Simulation summary

We ran GGA-PBEsol on InTe in Fm-3m (remark: without LO-TO splitting) and found that its maximum zone-center phonon frequency (no LO-TO splitting) is 90 1/cm.
When unstrained BaTiO3 (P4mm) is measured, the band gap is 3.1 eV (bulk). We ran PBEsol0 on rhombohedral BaTiO3 (+1.5% shear strain between [0001] and [11-20]) and found that its theoretical electronic band gap is 4.63 eV.
We ran r2SCAN+D3(BJ) on Cu2ZnSnO4 in No. 99 (at 6 GPa) (remark: doubtful: the cell's symmetry or starting geometry may have kept it from a lower structure) and found that its volumetric change is -12.99 %.
When GeSi6 in No. 160 (+1% biaxial strain in the (0001) plane) is calculated with Tersoff (force field), the volume is 20.7 Å³/atom.
When BiSbTe3 in No. 156 (+3% uniaxial strain along [11-20]) is calculated with r2SCAN+D3(BJ), the energy relative to the unstrained structure is 4.806 meV atom⁻¹ and the uniaxial stress σ (positive in tension) is 1.506 GPa.
We ran GGA-PBE on Sr2ZrTiO6 in No. 87 and found that its density ρ is 5.178 g/cm3, its mean NN distance is 2.122 angstrom, its cell parameter a is 5.681 angstrom, its c is 8.154 angstrom and its min. NN distance for Ti is 1.980 angstrom.
When LiAlO2 in No. 194 is calculated with r²SCAN, the theoretical direct band gap is 4.449 eV.
We ran GGA-PBE on Cu4SnP10 in No. 160 and found that its volume is 18.7 Å³/atom.
We ran mBJ on In2BP2As in No. 44 and found that its average electron effective mass is 0.35 m0.
Experimentally, unstrained WO3 (P21/c) has an electron mass of 0.9 m_e (298 K, approximate value). When γ-WO3 (+2% biaxial strain in the (001) plane) is calculated with GGA-PBEsol (remark: doubtful), the average electron effective mass is 0.33 m0.
We ran r²SCAN on GeSb2Te4 in No. 119 (at 1 GPa) and found that its volume is 31.1 Å³/atom.
We ran GGA-PBE on ordered Sc0.6Ga0.4N in No. 139 (+1.2% biaxial strain in the (001) plane) and found that its out-of-plane strain ε⊥ for the (001) orientation is -0.937 %.
We ran GGA-PBEsol on WP in No. 109 and found that its elastic constant C13 is 187.7 GPa, its elastic constant C33 is 347.9 GPa, its elastic constant C44 is 116.6 GPa, its ν (Hill average) is 0.295, its longitudinal wave speed cL in a polycrystal is 5.852 km s⁻¹ and its polycrystalline transverse sound velocity is 3.155 km s⁻¹.
We ran LDA on Cd2HgF6 in Immm (+2% biaxial strain in the (100) plane, other dimensions held) and found that its average electron effective mass is 0.34 m0.
Measurements on SrTiO3 (Pm-3m) find a band gap of 3.2 eV (bulk). When cubic SrTiO3 (started as Pm-3m) is calculated with mBJ, the theoretical electronic band gap is 2.84 eV.
We ran r²SCAN on K4ZnP2 in No. 20 and found that its cell parameter a is 5.695 angstrom, its cell parameter along the b axis is 9.763 angstrom, its c is 15.80 angstrom, its density ρ is 2.145 g/cm3, its mean NN distance is 2.846 angstrom and its distance from zinc to the closest atom in its first coordination shell is 2.189 angstrom.
We ran GGA-PBE on HfZrGe2O8 in No. 21 and found that its Voigt–Reuss–Hill shear modulus is 56.73 GPa, its Hill-averaged Young's modulus is 153.1 GPa, its ν (Hill average) is 0.349, its longitudinal wave speed cL in a polycrystal is 6.435 km s⁻¹ and its polycrystalline transverse sound velocity is 3.099 km s⁻¹.
As measured, CV2 (Pbcn) has a volume of 10.99 Å³/atom (diffraction). When CV2 in No. 164 is calculated with r²SCAN, the volume is 10.8 Å³/atom.
We ran PBE+D3(BJ) on a nanosheet of InSbTe3 (remark: doubtful) and found that its ionization energy is 5.18 eV.
We ran GGA-PBEsol on cubic CsPbBr3 in Pm-3m (+2.25% shear strain between [001] and [110]) and found that its theoretical direct band gap is 1.413 eV.
We ran GGA-PBEsol on BaPbP in No. 187 and found that its volume is 31.2 Å³/atom.
We ran r²SCAN on BiTaSe4 in No. 8 and found that its near-Fermi-level density of states (DOS, window half-width ≈ 0.2 eV) is 0.292 states/eV per atom.
When Ta8C5 in No. 166 is calculated with MACE-MPA-0 (machine-learned potential), the volume is 13.0 Å³/atom.
When Sc2GaAlN4 in No. 123 is calculated with GGA-PBEsol, the cell parameter a is 3.060 angstrom, the c is 8.718 angstrom, the density ρ is 4.935 g/cm3 and the mean NN distance is 2.137 angstrom.
We ran SevenNet-0 (machine-learned potential) on InGa2AlS6 in No. 146 and found that its volume is 19.4 Å³/atom.
When CrNbSe4 in No. 65 is calculated with MACE-MPA-0 (machine-learned potential), the ΔHf is -0.51 eV per atom.
We ran PBE+D3 on Mg3PAs in Pmm2 (+3% biaxial strain in the (001) plane) and found that its energy relative to the unstrained structure is 14.49 meV atom⁻¹ and its mean in-plane stress (negative in compression) is 3.187 GPa.
When CuNiSe2 in No. 156 (-1% biaxial strain in the (0001) plane) is calculated with r²SCAN, the near-Fermi-level density of states (DOS, window half-width ≈ 0.4 eV) is 0.518 states/eV per atom, the energy relative to the unstrained structure is 2.150 meV atom⁻¹ and the mean in-plane stress (negative in compression) is -1.656 GPa.
When InGaAl2S6 in No. 146 is calculated with MACE-MPA-0 (machine-learned potential), the Voigt–Reuss–Hill shear modulus is 33.50 GPa, the Hill-averaged Young's modulus is 88.98 GPa, the elastic constant C11 is 142.6 GPa, the elastic constant C12 is 72.73 GPa, the elastic constant C13 is 50.57 GPa and the elastic constant C33 is 144.2 GPa.
We ran GGA-PBE on a nanosheet of BiInSeTe2 and found that its theoretical direct band gap is 0.478 eV.
When RbKNiF4 in No. 123 is calculated with PBE+U, the ΔHf is -2.75 eV per atom.
When GeSi2O6 in No. 21 is calculated with GLLB-SC, the theoretical electronic band gap is 8.06 eV.